Calculated properties

compound & symmetry & expt. & theory & remark & result \\
\hline
BaCu2GaSn & No. 129 & - & r²SCAN & - & C_abs/V of a small sphere in water (400–700 nm) 23 μm²/μm³; C_abs/V of a small sphere in water (700–1350 nm) 4.7 μm²/μm³ \\
LaInSnBi & No. 47 & - & r2SCAN+rVV10 & metallic, and in good metals electrons carry most of the heat & B/G 2.12; longitudinal elastic wave velocity (v_l) 3.32 km s⁻¹; S-wave velocity V_S 1.79 km s⁻¹; average speed of sound 2.00 km s⁻¹; Θ_D 195 K; κ_ph,min 0.41 W/(m·K) \\
VWAs4 & Cm & - & r²SCAN & - & V 3d PDOS at E_F (states/eV/V atom) 0.76; W 5d PDOS at E_F (states/eV/W atom) 0.40; As 4s PDOS at E_F (states/eV/As atom) 0.014; As 4p PDOS at E_F (states/eV/As atom) 0.088 \\
CaBi3Ru4O14 & C2 & - & r²SCAN & - & net μ_spin (SOC) 0.64 μB per formula unit \\
C4H5EuN2O7S & No. 14 & - & r2SCAN+rVV10 & - & E_form -1.11 eV/atom \\
EuNiIn4 & Cmcm & - & r²SCAN & - & density of states at the Fermi level 0.39 per eV per atom \\
Hf4Ru5Al & No. 123 & - & r²SCAN & - & mean imaginary part of the interband dielectric function from 800 to 2500 nm 16 \\
Mo2CoIr5 & No. 38 & - & r²SCAN & - & unscreened plasma frequency 2.95 eV; root mean square (RMS) electron velocity on the Fermi surface 2.61 ×10⁵ m/s; ρλ 16.7 ×10⁻¹⁶ Ω m²; lowest free-carrier plasma energy 2.73 eV; largest intraband plasma frequency 3.19 eV; product of resistivity and electron mean free path along the most favourable axis 15.4 ×10⁻¹⁶ Ω m² \\
Hf2MoSn & No. 123 & - & r²SCAN & - & occupation n_5p per Sn atom 2.9; DOS-weighted average of E − E_F over occupied Sn 5p states -3.45 eV \\
CaBi2ZrO6 & No. 146 & - & r²SCAN & - & elastic stiffness constant C15 -11.2 GPa \\
Ti4RhCu & P4/mmm & - & r²SCAN & - & electric field gradient V_zz at Rh 0.83 ×10²¹ V/m²; quadrupole asymmetry parameter for rhodium 0.00; electric field gradient V_zz at Cu -4.55 ×10²¹ V/m²; quadrupole asymmetry parameter for copper 0.00; magnitude of e²qQ/h at the Cu site 24.2 MHz; frequency of the uppermost Cu NQR line 12.1 MHz \\
Sr2AlWO6 & I4/mmm & - & r2SCAN+U & - & magnetic moment 0.00 μ_B/atom \\
MnTcCl6 & No. 5 & - & r2SCAN+U+rVV10 shifted to the HSE06 gap & - & refractive index at 589 nm nearly normal to the ab plane 2.11; index of refraction along b at a wavelength of 589 nm 2.24; index of refraction at 589 nm along a principal axis tilted 3° from a 2.26 \\
RbOsO4F & No. 12 & - & r²SCAN & - & V/N 22.6 Å³ per atom \\
Mn3Pt12Au & No. 123 & - & r²SCAN & - & theoretical E_gap with SO coupling 0.00 eV \\
Ba2GaGe & No. 11 & - & r²SCAN & - & elastic stiffness constant C44 28.8 GPa; elastic stiffness constant C55 15.8 GPa; elastic stiffness constant C66 15.2 GPa; elastic stiffness constant C15 4.6 GPa; elastic stiffness constant C25 1.3 GPa; elastic stiffness constant C35 3.2 GPa \\
ordered Zr0.2Ti0.8Pd & No. 123 & - & r²SCAN & - & nearest-neighbour Ti–Pd distance 2.74 Å; closest Zr–Zr contact distance 2.88 Å \\
NiCu4Al5 & C2/m & - & r²SCAN & - & elastic stiffness constant C44 89.0 GPa; elastic stiffness constant C55 62.4 GPa; elastic stiffness constant C66 78.5 GPa; elastic stiffness constant C15 10.4 GPa; elastic stiffness constant C25 -0.2 GPa; elastic stiffness constant C35 18.2 GPa \\
KNaY2F8 & No. 47 & - & r2SCAN shifted to the HSE06 gap & - & a-axis refractive index at 589 nm 1.47; index of refraction along b at a wavelength of 589 nm 1.46; refractive index n_c at 589 nm 1.47 \\
SrAcNpN4 & No. 107 & - & r²SCAN & - & density of states at the Fermi level with spin-orbit coupling 0.15 per eV per atom \\
Sr2AgSb & No. 225 & - & r2SCAN+rVV10 & - & electron effective mass 0.17 m_0 \\
NiPt & P-6m2 & Ni0.5Pt0.5 (alloy, Fm-3m): saturation moment per atom 0.22 μB (average moment per atom) & r²SCAN & - & magnetization 0.52 T; P(E_F) -69 % \\
Sc4IrGa3 & No. 25 & - & r²SCAN & - & spectral width of the indefinite-permittivity range 0.00 eV; mean imaginary part of the interband dielectric function from 800 to 2500 nm 39 \\
NbRuAs & No. 189 & - & r²SCAN & - & reflectance (λ = 450 nm) 54 %; reflectance (λ = 550 nm) 57 %; reflectance (λ = 633 nm) 58 %; reflectance (λ = 650 nm) 57 % \\
SrLa2YIr & No. 123 & - & r²SCAN & - & color coordinate L* 77; a* coordinate in CIELAB color space -5; b* value 3; CIELAB chroma C* 6 \\
C7H19Cl2N3OPtS & No. 9 & - & r2SCAN+rVV10 & - & average net Bader charge per N atom -1.26 e; average net Bader charge per H atom 0.09 e; average net Bader charge per Pt atom 0.58 e; average net Bader charge per C atom 0.38 e; average net Bader charge per O atom -1.35 e; average net Bader charge per S atom 1.42 e \\
Zr6AlN & No. 148 & - & r²SCAN & - & elastic stiffness constant C11 177 GPa; elastic stiffness constant C12 78.9 GPa; elastic stiffness constant C13 71.6 GPa; elastic stiffness constant C33 216 GPa; elastic stiffness constant C44 40.1 GPa; elastic stiffness constant C14 9.0 GPa \\
C8H8Br2CoN2S2 & No. 15 & - & r2SCAN+rVV10 & - & electric field gradient V_zz at N -5.30 ×10²¹ V/m²; quadrupole asymmetry parameter for nitrogen 0.39; magnitude of e²qQ/h at the N site 2.62 MHz; frequency of the uppermost N NQR line 2.22 MHz; electric field gradient V_zz at Co -5.48 ×10²¹ V/m²; quadrupole asymmetry parameter for cobalt 0.89 \\
InCl2 & No. 52 & - & r2SCAN+rVV10 & - & m_e* (DOS) 1.1 m_0; CB effective density of states at room temperature 2.9e+19 per cm³; energy separation to the next conduction band 0.11 eV; effective mass of a hole (m*_h) 1.7 m_0; m_dh* 3.3 m_0; effective density of states at the valence band edge at room temperature 1.5e+20 per cm³ \\
MgPd4In & No. 65 & - & r²SCAN & - & unscreened free-carrier plasma energy ħω_p 6.44 eV; lowest bare plasma energy over all polarisations 6.14 eV; localised surface plasmon Q factor (−ε_1/ε_2) for 633 nm light 0.65; α_s (opaque sample) 33 %; visible light transmittance of a 10 nm film 38 %; spectral width of the indefinite-permittivity range 0.00 eV \\
Mg3MnNi2 & Fd-3m & - & r²SCAN & - & bulk modulus K 76 GPa \\
Ca3Ir2Ge4 & No. 12 & - & r²SCAN & - & shear modulus μ 42.8 GPa; E 108 GPa; Poisson's coefficient ν 0.27; ρ 7.10 g/cm3; hydrostatic bulk modulus 75.9 GPa; Ranganathan–Ostoja-Starzewski anisotropy index 0.79 \\